{"compound": "monoclinic ordered In0.875Ga0.125As", "space_group": "Pm", "system": "-2.25% biaxial strain in (001), no Poisson relaxation", "method": "DFT (LDA)", "mean nearest-neighbour distance [Å]": 2.528, "minimum first-shell coordination distance d_min of In [Å]": 2.553, "distance from In to its farthest first-shell neighbor [Å]": 2.602}
{"compound": "tetragonal MnFePtNi5", "space_group": "P4/mmm", "system": "(100) biaxial strain, ε = -3%", "method": "optB88-vdW", "near-Fermi-level density of states (DOS, window half-width ≈ 0.2 eV) [states/eV per atom]": 0.828, "spin polarisation of the electronic states near the Fermi level [%]": -28.47, "largest local spin magnetic moment μ_spin [μB]": 3.095}
{"compound": "h-scandium mononitride", "method": "DFT-PBE", "remark": "doubtful", "average high-frequency dielectric constant": 8.150, "mean long-wavelength refractive index": 2.855, "lab value": "ScN (Fm-3m): electronic permittivity = 8.3 (film, spectroscopic ellipsometry), refractive index = 2.46"}
{"compound": "Ru2HgSi", "space_group": "P4/mmm", "system": "+2.4% uniaxial strain along [110], other dimensions held", "method": "PET-MAD-S 1.6 (machine-learned potential)", "E_strain [meV atom⁻¹]": 7.411, "uniaxial stress σ (positive in tension) [GPa]": 6.477}